1. wurtzite gallium phosphide (P6_3mc), uniaxial [11-20] strain of +2.4%: GFN1-xTB (tight binding) elastic strain energy 3.990 meV per atom, uniaxial stress σ (positive in tension) 2.350 GPa
2. ordered Si0.5Ge0.5 (R-3m), +1% equibiaxial strain in (0001): Tersoff (force field) elastic strain energy 2.613 meV per atom, mean in-plane stress σ_∥ (positive = tensile) 1.941 GPa
3. La2GeSiO7 (Cm): WC average volume per atom 15.1 Å³ per atom
4. ordered Hf0.6Zr0.4C (R-3m): PET-OMat-S (machine-learned potential) average volume per atom 12.7 Å³ per atom
5. ZrSiO4 (zirconium silicate) (P4/nbm): GGA-PBEsol ρ 5.247 g cm⁻³, mean nearest-neighbour distance 1.757 angstrom, a-axis lattice constant 5.071 angstrom, c lattice constant 4.513 angstrom, Si-site bond length averaged over the 4 nearest neighbours 1.669 angstrom [measured: ZrSiO4 (zircon, I41/amd): density 4.669 g/cm³ (at STP)]
6. AgTl2CrF6 (Fm-3m): PBE+U a-axis lattice constant 8.795 angstrom
7. PtTiSi4 (Amm2): WC (remark: doubtful: it includes the strain energy of another functional's geometry) formation energy -0.30 eV per atom
8. Mo5PbGe6 (P3m1): r²SCAN density of states N(E) averaged over approximately E_F ± 0.4 eV 0.547 states/eV per atom
9. MgCd2ZnO4 (P3m1), -1.5% biaxial strain in the (11-20) plane: LDA (remark: doubtful: the gap is so narrow that the bands may be inverted) average electron effective mass 0.10 mₑ
10. Mo2WN3 (P-3m1), uniaxial [1-100] strain of -3%: MACE-MPA-0 (machine-learned potential) elastic strain energy 16.50 meV per atom, uniaxial stress σ (positive in tension) -18.16 GPa
11. CuAu-ordered GaAs0.5Sb0.5, uniaxial [001] strain of -0.5%: GGA-PBE a-axis lattice constant 4.242 angstrom, c lattice constant 5.957 angstrom, ρ 5.206 g cm⁻³, mean nearest-neighbour distance 2.564 angstrom, shortest Sb–X distance (X in the first shell) 2.651 angstrom, largest Sb–ligand distance in the first coordination shell 2.651 angstrom
12. cubic perovskite cesium tin fluoride: PBE+SOC bulk modulus B 41 GPa
13. ferroelectric LiTaO3 (R3c), +1% biaxial strain in the (0001) plane, other dimensions held: GGA-PBE elastic strain energy 1.457 meV per atom, mean in-plane stress σ_∥ (positive = tensile) 2.562 GPa
14. VSe (vanadium monoselenide) (Cmcm), +1.5% [010]/[001] shear strain: GGA-PBEsol mean nearest-neighbour distance 2.544 angstrom, shortest V–X distance (X in the first shell) 2.538 angstrom, largest V–ligand distance in the first coordination shell 2.579 angstrom
15. α-tungsten trioxide (P4/nmm): GGA-PBE Voigt–Reuss–Hill shear modulus 89.69 GPa, VRH Young's modulus 225.0 GPa, structural energy difference relative to the P6/mmm form -27.86 meV per atom, isotropic Poisson ratio (VRH) 0.254, longitudinal wave velocity of the polycrystalline aggregate 6.372 km s⁻¹
16. ordered TiSi0.5Ge1.5 (C222), +1% equibiaxial strain in (001): MACE-MPA-0 (machine-learned potential) elastic strain energy 2.524 meV per atom, mean in-plane stress σ_∥ (positive = tensile) 2.536 GPa
17. GeSi2 (I-4m2), uniaxial [001] strain of +1%: GGA-PBE average electron effective mass 0.28 mₑ
18. BiSb (bismuth antimonide) (P2/c), +0.5% equibiaxial strain in (001): GGA-PBEsol largest Sb–ligand distance in the first coordination shell 3.502 angstrom, out-of-plane strain normal to (001) -0.046 %
19. HCoSe2 (Cmcm): LDA density of states N(E) averaged over approximately E_F ± 0.2 eV 0.480 states/eV per atom
20. cuprite-type silver oxide: PET-OMat-S (machine-learned potential) (remark: without LO-TO splitting) maximum zone-center phonon frequency (no LO-TO splitting) 515 1/cm [measured: highest zone-centre phonon 540 cm⁻¹ (powder, 300 K, far-infrared absorption)]
21. cubic strontium titanate: r²SCAN average volume per atom 12.0 Å³ per atom [measured: volume 11.91 Å³/atom (diffraction)]
22. CdZn3Te4 (P3m1): Stillinger-Weber (force field) average volume per atom 29.7 Å³ per atom
23. InAl5N6 (P2/m): r²SCAN calculated minimum direct band gap 4.099 eV
24. Rb3Cl2I (P-6m2): HSE06@PBE calculated bandgap 4.54 eV